DFT results

[r²SCANh] Ga3Al2P4Sb (R3m): calculated minimum direct energy gap = 0.898 eV
[HSE] KAgF6 (R-3m), pressurized to 3 GPa: calculated minimum direct energy gap = 3.384 eV
[mTASK] GaAl4As2N3 (C2): calculated minimum direct energy gap = 2.458 eV
[HSE] In5AlP5As (P3m1): calculated minimum direct energy gap = 1.290 eV
[HISS+SOC] Na2CdSnTe4 (I-4): calculated minimum direct energy gap = 2.075 eV, m_h* (harmonic average over directions) = 0.408 m_0
[LDA+U] yavapaiite-type SrGeP2O8 (C2/m): calculated minimum direct energy gap = 4.278 eV
[r²SCAN] Cs2Ag2TiS4 (C222): calculated minimum direct energy gap = 2.235 eV
[vdW-DF3-opt1] SiAsS (P-1): calculated minimum direct energy gap = 1.748 eV
[HSE] Cd2Mg2SeTe3 (P3m1): calculated minimum direct energy gap = 2.020 eV
[rev-vdW-DF2] zirconium germanate (ZrGeO4) (Pmn21), lattice parameters set to TiGeO4 values: calculated minimum direct energy gap = 2.814 eV
[HSE] HfTi3Si2C6 (P3m1): calculated minimum direct energy gap = 1.507 eV, m_h* (harmonic average over directions) = 1.739 m_0
[LDA] CaGaAlSe2S2 (P21), biaxially strained by +1.6% in the (010) plane, cell otherwise fixed: calculated minimum direct energy gap = 1.113 eV
[r²SCAN+D4] anticotunnite lithia, uniaxial strain ∥ [010]: -1%: calculated minimum direct energy gap = 6.764 eV
[TASK] In2Al4P5As (P3m1), lattice parameters set to In2Al4P5Sb values: calculated minimum direct energy gap = 2.573 eV
[PBE0] YGaAl3N5 (Imm2), biaxially strained by +1.5% in the (100) plane, cell otherwise fixed: calculated minimum direct energy gap = 3.945 eV
[rSCAN] GaAlIn2Sb4 (Cm): calculated minimum direct energy gap = 0.332 eV
[optB88-vdW] cobalt phosphosulfide (CoPS) (Pmn21), uniaxial ε_[100] = +2%, ε_⊥ = 0 (remark: doubtful: the gap is so narrow that the bands may be crossed or inverted): calculated minimum direct energy gap = 0.936 eV
[LDA] CuHg2AlS4 (I-42m): calculated minimum direct energy gap = 0.342 eV
[r²SCAN+D4] Cs3RbCu2P2 (Pm), -3.6% biaxial strain in the (100) plane, other dimensions held: calculated minimum direct energy gap = 1.116 eV
[SOGGA11] Ca3PtO4 (I4/mmm): calculated minimum direct energy gap = 2.414 eV
[LMBJ] K2CdSiSe4 (I-42m): calculated minimum direct energy gap = 2.933 eV
[HSE] Ba5SrTe2Se4 (C2/m): calculated minimum direct energy gap = 2.570 eV
[rev-vdW-DF2] N (P63/mmc), +4.5% uniaxial strain along [11-20], other dimensions held: calculated minimum direct energy gap = 7.015 eV; vs experimental value: N2 (Pa-3): optical gap 8.5 eV (film, 6 K, VUV absorption)
[DD-RSH-CAM] GaAl2BAs4 (R3m): calculated minimum direct energy gap = 1.083 eV